First-principles data

CaSi2 (calcium silicide) (I41/amd, tetragonal)
functional: r²SCAN
E_form: -0.41 eV per atom
expt.: CaSi2 (C12, R-3m): formation enthalpy = -151 kJ/mol, or -0.522 eV/atom (298 K)

HgCdP4 (mercury cadmium phosphide) (P21/c, monoclinic)
functional: r²SCAN+rVV10
E_form: -0.07 eV per atom

KB4O6 (P-3, trigonal)
functional: r²SCAN
E_form: -2.42 eV per atom

HfNTe (R-3m, rhombohedral)
functional: r²SCAN
E_form: -1.33 eV per atom

HgCdAs4 (mercury cadmium arsenide) (Pc, monoclinic)
functional: r²SCAN+rVV10
E_form: -0.03 eV per atom

intermetallic Mn8Co15AuSn8 (F-43m, cubic)
functional: r²SCAN
E_form: -0.13 eV per atom

intermetallic Tm5In3 (P63/mcm, hexagonal)
functional: r²SCAN
E_form: -0.50 eV per atom

Ag3AuIn2(SO4)6 (P-1)
functional: r²SCANh
E_form: -1.27 eV per atom

MoPoO5 (P21/c)
functional: r²SCAN
E_form: -1.64 eV per atom

SbAsTe3 (R3m, rhombohedral)
functional: rev-vdW-DF2
E_form: -0.05 eV per atom

orthorhombic YTiO3
functional: r²SCAN
E_form: -3.53 eV per atom

hexagonal Sb2Te (P-3m1, trigonal)
functional: r²SCAN+D4
E_form: -0.06 eV per atom

Li4Ta4O9 (P-31m)
functional: r²SCAN
E_form: -2.65 eV per atom

CaYMgTaO6 (Pc)
functional: r²SCAN
E_form: -3.43 eV per atom

intermetallic Pt2Al (I4/mmm, tetragonal)
functional: r²SCAN
E_form: -0.87 eV per atom
expt.: Pt2Al (Pmma): formation enthalpy = -264 kJ/mol (quoted from the de Boer 1988 and Pretorius 1991 compilations)

CoNi3Sb4 (cobalt nickel antimonide) (Pmma, orthorhombic)
functional: r²SCAN
E_form: -0.20 eV per atom

Mg2(O2)Cl2 (P-3m1, trigonal)
functional: r²SCAN+rVV10
E_form: -1.97 eV per atom

KMo4S8 (potassium molybdenum sulfide) (P-1, triclinic)
functional: r²SCAN
E_form: -0.98 eV per atom

Li3Au2Ge2 (lithium gold germanide) (R-3m, rhombohedral)
functional: r²SCAN
E_form: -0.45 eV per atom

Li8Th3ZrTe12 (lithium thorium zirconium telluride) (C2, monoclinic)
functional: r²SCAN
E_form: -1.26 eV per atom

Hf5Ta3N12 (hafnium tantalum nitride) (R-3, rhombohedral)
functional: r²SCAN
E_form: -1.58 eV per atom

La4Cu2WO8Se2 (Ccce, orthorhombic)
functional: r²SCAN
E_form: -2.77 eV per atom

Pd3Au7 (P-6)
functional: r²SCAN
E_form: -0.07 eV per atom

Ge5Nb12SiTe24 (P-1, triclinic)
functional: r²SCAN+rVV10
E_form: -0.55 eV per atom